{"compound": "CSi3", "space_group": "R3m", "system": "+2.4% biaxial strain in the (0001) plane, other dimensions held", "method": "PBE", "average distance from each atom to its closest neighbor [Å]": 2.058, "shortest Si–neighbor distance in the first coordination shell [Å]": 1.937, "maximum distance from Si to its first-shell neighbors [Å]": 2.377}
{"compound": "Ge3N4", "space_group": "Fd-3m", "system": "in the Si3N4 lattice", "method": "PBE", "electron band mass [m₀]": 0.37}
{"compound": "Al2O3", "space_group": "R-3", "system": "-1.5% biaxial strain in the (0001) plane", "method": "PBEsol", "mh* (harmonic average over directions) [m₀]": 1.792, "strain energy per atom [meV/atom]": 6.935, "average of the two in-plane principal stresses (tension taken as positive) [GPa]": -8.367}
{"compound": "barium zinc fluoride BaZnF4", "space_group": "R-3m", "experimental value": "BaZnF4 (Cmc21): volume 14.81 Å³/atom (100 K, diffraction)", "method": "PBE", "atomic volume [Å3/atom]": 15.8}
{"compound": "InScSTe2", "system": "sheet, -2% biaxial strain in its plane", "method": "HSE06", "remark": "doubtful", "CBM depth below vacuum [eV]": 4.38}
{"compound": "aluminum nitride AlN", "system": "(10-10) plane strained biaxially by +0.8%", "experimental value": "unstrained AlN (wurtzite, P63mc): static permittivity 8.5 (300 K)", "method": "PBE+D3(BJ)", "static k value": 8.6}
{"compound": "PtSi", "space_group": "P63mc", "method": "SCAN", "density of states within about 0.2 eV of the Fermi energy [states/eV per atom]": 0.288, "⟨vF⟩ [10⁵ m/s]": 10.13}
{"compound": "SnGeGaSb3Te8", "space_group": "Pm", "system": "-1.2% [010] uniaxial strain", "method": "LDA", "calculated energy gap [eV]": 0.00}
{"compound": "Pd-Co-Ni compound PdCoNi6", "space_group": "R-3m", "method": "r2SCAN", "net spin moment [μ_B/atom]": 0.77}
{"compound": "simple cubic Bi", "experimental value": "Bi (R-3m): volume 34.99 Å³/atom (4 K, diffraction)", "method": "PET-OMat-S (machine-learned potential)", "atomic volume [Å3/atom]": 35.3}
{"compound": "Cd2STe", "space_group": "P-4m2", "method": "Stillinger-Weber (force field)", "elastic stiffness coefficient c44 [GPa]": 32.55, "Voigt-Reuss-Hill Poisson ratio ν_VRH": 0.272, "longitudinal sound speed in the polycrystalline material [km/s]": 3.917, "transverse wave speed cT in a polycrystalline solid [km/s]": 2.194, "Debye temperature (elastic) [K]": 236.2}
{"compound": "hafnium tungsten sulfide HfWS5", "space_group": "Pmn2_1", "system": "under 2.5 GPa pressure", "method": "PBE", "atomic volume [Å3/atom]": 25.5}
{"compound": "Ag3AsSe4", "space_group": "I-42m", "method": "PET-OMat-S (machine-learned potential)", "bulk modulus [GPa]": 44}
{"compound": "Sb3InO4Se2", "space_group": "Amm2", "system": "under 8 GPa pressure", "method": "PBE", "atomic volume [Å3/atom]": 16.2}
{"compound": "Li2CdSnPb2", "space_group": "R3m", "method": "PBE", "elastic stiffness coefficient c33 [GPa]": 53.42, "elastic stiffness coefficient c44 [GPa]": 6.79, "Voigt-Reuss-Hill Poisson ratio ν_VRH": 0.389, "longitudinal sound speed in the polycrystalline material [km/s]": 2.414, "transverse wave speed cT in a polycrystalline solid [km/s]": 1.029, "Debye temperature (elastic) [K]": 117.6}
{"compound": "BaGaGeH", "space_group": "P3m1", "method": "PET-MAD-S 1.6+D3(BJ) (machine-learned potential)", "E_f [eV/atom]": -0.64}
{"compound": "Si2GeO6", "space_group": "C2", "system": "+0.5% [010] uniaxial strain", "method": "SevenNet-0 (machine-learned potential)", "atomic volume [Å3/atom]": 13.8}
{"compound": "thallium lead iodide TlPbI3", "space_group": "Cmcm", "system": "shear strain of +4.5% between the [001] and [100] directions", "method": "PBE", "electron band mass [m₀]": 0.37}
{"compound": "Al3PAs2", "space_group": "P3m1", "system": "under 2 GPa pressure", "method": "PBEsol", "atomic volume [Å3/atom]": 21.5}
{"compound": "titanium aluminum carbide Ti2Al3C4", "space_group": "P6_3/mmc", "system": "in the Zr2Al3C4 lattice", "method": "PBEsol", "density of states within about 0.4 eV of the Fermi energy [states/eV per atom]": 0.189}
{"compound": "Ti-Nb-Rh compound TiNbRh4", "space_group": "F-43m", "system": "in the TiNbCo4 lattice", "method": "PBEsol", "average distance from each atom to its closest neighbor [Å]": 2.463, "average of the 6 shortest interatomic distances from the Rh site [Å]": 2.332}
{"compound": "Mn-Zn-Pd compound Mn4Zn3Pd", "space_group": "Im-3m", "method": "AM05", "density of states within about 0.4 eV of the Fermi energy [states/eV per atom]": 0.696, "maximum spin magnetic moment on a single atom [μB]": 3.165}
{"compound": "bismuth tantalum bromide BiTaBr8", "space_group": "P2/m", "method": "PBE+D3(BJ)", "remark": "without LO-TO splitting", "top zone-centre optical mode [cm^-1]": 246}
{"compound": "ZnGeN2", "space_group": "P-6m2", "system": "at 12 GPa", "experimental value": "ZnGeN2 (Pna21) at ambient pressure: band gap 3.2 eV (powder, diffuse reflectance at room temperature)", "method": "r²SCAN+D3(BJ)", "calculated energy gap [eV]": 0.00}